Calculated properties

We ran DFT-PBE on BeSc2P2Te (P-6m2) and found that its mean atomic volume is 24.3 Å3/atom. When orthorhombic Ti₂N₂O (Cmc2₁, #36) is calculated with DFT-PBEsol, the mean atomic volume is 16.3 Å3/atom. We ran DFT-PBEsol on trigonal GeTaCSn (P3m1, #156) (under 6 GPa) and found that its mean atomic volume is 17.9 Å3/atom. We ran DFT-PBE on trigonal magnesium germanium nitride (P3m1, #156) (under uniaxial strain of +0.8% in the [0001] direction) and found that its mean atomic volume is 12.4 Å3/atom. When cubic perovskite lead metastannate is calculated with DFT-PBE, the mean atomic volume is 14.4 Å3/atom. As measured, PbSnO3 (Fd-3m) has a volume of 15.39 Å³/atom (diffraction). We ran PET-OMat-S (machine-learned potential) on rhombohedral Fe₂BiTiO₆ (R3, #146) (under uniaxial strain of -0.75% in the [112̄0] direction) and found that its mean atomic volume is 12.1 Å3/atom. When Hf3Pt (P63/mmc) is calculated with DFT-PBEsol, the mean atomic volume is 19.3 Å3/atom. We ran rev-vdW-DF2 on trigonal manganous iodide (P3̄m1, #164) (under 4 GPa) (remark: not the ground state) and found that its mean atomic volume is 28.8 Å3/atom. We ran DFT (LDA) on hexagonal Ga₂PCl (P6̄m2, #187) and found that its mean atomic volume is 26.4 Å3/atom. When TiPtNi (Imm2) is calculated with DFT-PBEsol, the mean atomic volume is 13.5 Å3/atom. We ran PET-OMat-S (machine-learned potential) on monoclinic SnHfO₄ (P2₁/m, #11) ((010) biaxial strain, ε = -0.5%) and found that its mean atomic volume is 11.9 Å3/atom. When tetragonal stannic sulfide (I4̄2d, #122) is calculated with PBE+D3(BJ), the mean atomic volume is 26.5 Å3/atom. When orthorhombic NbTaC₂ (Imm2, #44) is calculated with PET-OMAD-S (machine-learned potential), the mean atomic volume is 11.3 Å3/atom. We ran PET-OMat-S (machine-learned potential) on trigonal PdNi (P3̄m1, #164) (under uniaxial strain of -0.75% in the [11̄00] direction) and found that its mean atomic volume is 13.2 Å3/atom. We ran DFT-r2SCAN on tetragonal NbHf₂N₃ (I4/mmm, #139) (under uniaxial strain of -1.2% in the [001] direction) and found that its mean atomic volume is 11.2 Å3/atom. We ran DFT-PBEsol on wurtzite indium monoarsenide ((0001) biaxial strain, ε = +2%) and found that its mean atomic volume is 29.0 Å3/atom. As measured, unstrained InAs (F-43m) has a volume of 27.79 Å³/atom (diffraction).